BaMgPF (P4/nmm) by r2SCAN -> density ρ 3.958 g cm⁻³, average distance from each atom to its closest neighbor 2.620 Å, lattice parameter along the a axis 4.319 Å, cell parameter along the c axis 9.518 Å, mean distance d_avg of the 4 nearest atoms from the P site 2.601 Å [measured: a = 4.31, c = 9.503 Å (LaOAgS-type (1111) tetragonal, 293 K, powder XRD)]
SrRuP (P4/nmm) by SevenNet-0 (machine-learned potential) -> lowest zone-center optical phonon frequency (negative if imaginary) 54.23 cm^-1
MnZn4 (Im-3m) by PET-OMat-S (machine-learned potential) (remark: not the ground state) -> Debye temperature from elastic constants 244.4 K
Ag2HgGeS2Se2 (C2) by r2SCAN -> conduction-band effective mass 0.08 m₀
Li2ScGaTe4 (I-4) by SCAN+rVV10 -> conduction-band effective mass 0.59 m₀
CdMnP (P4/nmm) by WC -> DOS within ~0.2 eV of EF 0.618 states/eV per atom, degree of spin polarisation around EF -24.06 %, largest on-site spin moment 3.076 μ_B
V4Fe (I4/m), under 6 GPa by MACE-MPA-0 (machine-learned potential) -> lowest zone-center optical phonon frequency (negative if imaginary) 195.6 cm^-1
CuAuZnPbSe4 (I-4) by HSE06 -> V/N 25.4 Å³/atom
D03 Fe3Ga, +6.75% shear, axes [001] and [110] by HSE06 (remark: doubtful: the cells may be in different spin or electronic states, so their differences needn't come from the stated change) -> degree of spin polarisation around EF -27.01 %, largest on-site spin moment 3.058 μ_B, strain energy 4.442 meV per atom, shear stress 3.639 GPa [measured: unstrained Fe3Ga (Fm-3m): ordered moment 2.18 μB (for Fe, 298 K, site D)]
Rb2Ag2ThO4 (C2/m) by PBEsol -> V/N 19.1 Å³/atom
HfZrCrMo3 (R3m) by r2SCAN -> V/N 17.3 Å³/atom
Sr3TiSn2O9 (P-3m1) by HSE06 -> formation energy from the elements -2.59 eV atom⁻¹